First-principles data

formula; symmetry; system; measured; theory; remark; result
calcium lanthanum tin oxide CaLa₂SnO₆; No. 146; -; -; MACE-MPA-0 (machine-learned potential); -; "elastic constant C44 51.61 GPa; Hill-averaged Poisson ratio 0.279; longitudinal wave speed c_L in a polycrystal 5.341 km s⁻¹; polycrystalline shear wave velocity 2.960 km s⁻¹; Debye temperature (elastic) 396.1 K"
RhAs (rhodium monoarsenide); No. 194; -; -; r2SCAN; -; min. optical phonon freq. at Γ (imag. as negative) 67.35 1/cm
ordered Sn₀.₁₂₅Si₀.₈₇₅C; No. 216; -; -; r2SCAN; -; "min. optical phonon freq. at Γ (imag. as negative) 170.5 1/cm; mean κ_lat (T = 300 K) 151.7 W m⁻¹ K⁻¹; average κ_L at 300 K (isotopically pure) 188.9 W m⁻¹ K⁻¹"
CaGa₂O₄ (monocalcium gallate); No. 4; -; -; HSE06; -; formation energy from the elements -2.31 eV atom⁻¹
cesium potassium cobalt selenide Cs₂KCo₃Se₆; No. 12; -; -; mBJ; doubtful; electron effective mass 0.58 m_e
ordered Hf₀.₅Zr₀.₅O; No. 150; -; -; r2SCAN; -; formation energy from the elements -2.85 eV atom⁻¹
potassium thallium silicide KTlSi; No. 187; -; -; HSE06; doubtful: it includes the strain energy of another functional's geometry; formation energy from the elements 0.12 eV atom⁻¹
B₄N₂PAs; No. 25; -; -; r2SCAN; without LO-TO splitting; highest phonon wavenumber at q = 0 (without LO–TO splitting) 954 1/cm
Ga₂In₃As₄Sb; No. 160; -; -; r2SCAN; -; formation energy from the elements -0.32 eV atom⁻¹
PtAuGa; P63/mmc; on the lattice of PtNiGa; -; r2SCAN; -; near-Fermi-level density of states (DOS, window half-width ≈ 0.2 eV) 0.291 states/eV per atom
AlB2-type zirconium boride; No. 191; -; volume = 10.18 Å³/atom (diffraction); PBEsol; -; cell volume per atom 10.1 Å^3/atom
Mn₃HgSTe₃; No. 38; -; -; r2SCAN; not the ground state; "mass per unit volume 5.325 g cm⁻³; average nearest-neighbor distance 2.601 Å; a 4.439 Å; length of lattice vector b 8.859 Å; c lattice constant 12.37 Å; mean bond length between the Mn site and its 4 nearest neighbours 2.688 Å"
Sn4TiS4Se6; P3m1; at 1 GPa; -; HSE06+D3(BJ); -; calculated E_g 0.78 eV
Zr₃S₂Se₄; No. 164; -; -; LAK; doubtful: it includes the strain energy of another functional's geometry; formation energy from the elements -1.59 eV atom⁻¹
Ca-Lu-Rh compound CaLuRh₂; No. 65; -; -; HSE06; -; near-Fermi-level density of states (DOS, window half-width ≈ 0.4 eV) 0.255 states/eV per atom
L12 Ni₃Ge; No. 221; (111)-plane biaxial strain: -4.5%, cell clamped out of plane; -; PBEsol; -; "mean magnitude of the group velocity on the Fermi surface 1.614 10⁵ m/s; elastic strain energy 84.61 meV atom⁻¹; average of the two in-plane principal stresses (tension taken as positive) -31.17 GPa"
MnTe (manganese monotelluride); No. 216; -; MnTe (NiAs type, P63/mmc): ordered moment = 5 μB (for Mn); PBEsol; -; "near-Fermi-level density of states (DOS, window half-width ≈ 0.2 eV) 0.603 states/eV per atom; mean magnitude of the group velocity on the Fermi surface 2.009 10⁵ m/s; spin polarisation in the vicinity of the Fermi level -57.86 %; largest on-site spin moment 4.402 μ_B"
K₃GeSe₃; No. 12; -; -; HSE06; -; calculated E_g 2.83 eV
Li₆NO₅I; No. 216; -; -; r2SCAN; -; cell volume per atom 10.8 Å^3/atom
Ti-Ag-Co compound TiAgCo₄; No. 216; -; -; LDA; doubtful: it includes the strain energy of another functional's geometry; formation energy from the elements -0.04 eV atom⁻¹
NbTaAu₂Ag₄S₈; No. 115; (001) biaxial strain, ε = -3%; -; r²SCAN+SOC; -; calculated E_g 1.50 eV
ordered Hg₀.₂₅Mg₀.₇₅Se; No. 38; -; -; r2SCAN; -; "mass per unit volume 4.522 g cm⁻³; average nearest-neighbor distance 2.586 Å; a 4.262 Å; length of lattice vector b 8.495 Å; c lattice constant 11.96 Å; average distance between Se and its 4 nearest neighbours 2.601 Å"
NiGe (nickel monogermanide); No. 198; -; -; rMS-RPBEl; -; formation energy from the elements -0.23 eV atom⁻¹
calcium ruthenium oxide CaRuO₄; No. 88; (001) biaxial strain, ε = -1%; -; r2SCAN; -; cell volume per atom 12.7 Å^3/atom
LuInSe2; R3m; -1% biaxial strain in the (0001) plane; -; PBEsol; doubtful: the gap is so narrow that the bands may be crossed or inverted; calculated direct gap E_g,dir 1.587 eV
Mg-Pt-Cu compound Mg₃Pt₂Cu; No. 65; -; -; PBEsol; -; formation energy from the elements -0.56 eV atom⁻¹
Hf-Ag-Cu compound Hf₄AgCu; No. 123; -; -; r2SCAN; -; formation energy from the elements -0.13 eV atom⁻¹
lutetium nickel fluoride LuNiF₆; No. 148; fixed LuRhF₆ cell; -; PBEsol; -; "near-Fermi-level density of states (DOS, window half-width ≈ 0.2 eV) 0.464 states/eV per atom; spin polarisation in the vicinity of the Fermi level 99.92 %; largest on-site spin moment 0.835 μ_B"
cadmium tin zinc telluride CdSnZn₂Te₄; No. 82; -0.75% uniaxial deformation along [001]; -; LDA; -; "elastic strain energy 0.095 meV atom⁻¹; σ_uniaxial (tensile > 0) -0.121 GPa"
Mo-Ag-Zn compound MoAgZn₂; No. 123; -; -; r2SCAN; -; "ρ_0λ within the basal plane 11.02 10⁻¹⁶ Ω m²; ρλ along the c-axis 13.84 10⁻¹⁶ Ω m²"
Nb-Ir-Cu-Al compound NbIrCuAl; No. 216; -; -; PBEsol; -; "near-Fermi-level density of states (DOS, window half-width ≈ 0.2 eV) 0.238 states/eV per atom; mean magnitude of the group velocity on the Fermi surface 1.760 10⁵ m/s"
La3Zr2N4; P-3m1; -; -; r2SCAN; -; formation energy from the elements -1.52 eV atom⁻¹